Computed values

Task: estimate the sX-LDA result for an atomically thin sheet of Ga$_2$SeS (space group Pmn2$_1$) (2-layer slab).
Answer: calculated smallest direct gap 2.282 eV

Q: What does HSE12 give for the (001) surface plane of MgCd$_4$O$_5$ (space group I4/m) (4.6-Å-thick slab)?
A: The calculated smallest direct gap is 2.749 eV.

Task: estimate the HISS result for SrPb$_2$O$_2$Cl$_2$ (space group C2/m).
Answer: calculated smallest direct gap 3.864 eV

Q: What does HISS give for the (100) surface plane of K$_2$CdGeO$_4$ (space group I-4) (14.7-Å-thick slab)?
A: The calculated smallest direct gap is 4.502 eV.

Task: estimate the HISS+SOC result for the (100) surface plane of In$_5$AsSb$_4$ (space group I-4) (20.3-Å-thick slab).
Answer: calculated smallest direct gap 0.963 eV

Q: What does HSE06@PBE give for a (001) film of KHgSe (about 7 Å thick (on the ordered crystal's own axes), with Tl for the outermost K)?
A: The calculated smallest direct gap is 0.953 eV.

Task: estimate the DFT-PBEsol result for the (110) surface of Mg2SeTe (space group P4/mmm) (11.4 Å film).
Answer: calculated smallest direct gap 1.188 eV

Q: What does vdW-DF-cx give for the (11-20) surface plane of YCuS$_2$ (space group P3m1) (5.8-Å-thick slab)?
A: The calculated smallest direct gap is 1.450 eV.

Task: estimate the HSE12 result for SrHN (space group I4mm).
Answer: calculated smallest direct gap 3.440 eV

Task: estimate the DFT-HSE06 result for a thin film exposing the (10-10) face of PbSnS$_2$ (thickness ≈ 8 Å, indexed as {211} in the underlying cubic cell).
Answer: calculated smallest direct gap 0.787 eV

Q: What does HISS give for an atomically thin sheet of HfZrTi$_2$S$_8$ (space group C2/m) (2-layer slab)?
A: The calculated smallest direct gap is 1.605 eV and the hole mass (harmonic mean over directions) is 0.244 m_e.

Q: What does r²SCAN+rVV10 give for the (100) surface plane of α-cristobalite germanium dioxide (7.5-Å-thick slab)?
A: The calculated smallest direct gap is 3.243 eV.
When bulk GeO2 (rutile, P42/mnm) is measured, the band gap is 4.68 eV (10 K, optical absorption).

Task: estimate the HISS result for the (110) surface of TlPS3 (space group Immm) (10.2 Å film).
Answer: calculated smallest direct gap 3.436 eV

Q: What does DFT-r2SCAN give for the (110) surface of Al2SiSe (space group I-42d) (4.0 Å film)?
A: The calculated smallest direct gap is 1.744 eV.

Task: estimate the r²SCAN+D3(BJ)-ATM result for the (110) surface of CuBO2 (space group I-42d) (9.1 Å film).
Answer: calculated smallest direct gap 1.688 eV

Task: estimate the DFT-r2SCAN result for the (010) face of Ge3 S1 Se1 Te1 (space group Cm) (4.0 Å slab).
Answer: calculated smallest direct gap 1.286 eV

Task: estimate the HSE06@PBE result for wurtzite AlAs (space group P63mc).
Answer: calculated smallest direct gap 2.500 eV
In experiments on AlAs (zinc blende, F-43m), the smallest direct gap is 2.9 eV (photoresponse of surface barrier contact).

Q: What does DFT-PBEsol give for the (100) surface plane of barium yttrium tantalate (space group I4/m) (5.9-Å-thick slab)?
A: The calculated smallest direct gap is 3.555 eV.
Experiment gives bulk Ba2YTaO6 (Fm-3m) a band gap of 4.6 eV (powder, diffuse reflectance).

Q: What does DFT (LDA) give for the (100) surface plane of Ag$_2$GeS$_3$ (space group Imm2) (7.6-Å-thick slab)?
A: The calculated smallest direct gap is 1.347 eV.
In experiments on bulk Ag2GeS3 (Cmc21), the smallest direct gap is 2.13 eV (powder, UV-vis diffuse reflectance).

Task: estimate the HSE06+D3 result for ZnS2C2O6F6 (space group R-3).
Answer: calculated smallest direct gap 8.350 eV and hole mass (harmonic mean over directions) 2.982 m_e

Task: estimate the SG4 result for the (001) surface plane of orthorhombic cesium permanganate (space group Pnma) (11.9-Å-thick slab).
Answer: calculated smallest direct gap 2.311 eV

Q: What does DFT-HSE06 give for the (010) surface plane of SnGe$_3$ (space group Imm2) (H-terminated 6.8 Å slab)?
A: The calculated smallest direct gap is 0.574 eV.

Q: What does HSEsol give for the (010) Cd1 Cu2 Ge1 S1 Se3 surface (space group #8) (8.0 Å slab)?
A: The calculated smallest direct gap is 1.938 eV.

Task: estimate the r²SCAN+SOC result for the (10-10) surface of LiSnS2 (space group R-3m) (8.7 Å film).
Answer: calculated smallest direct gap 0.791 eV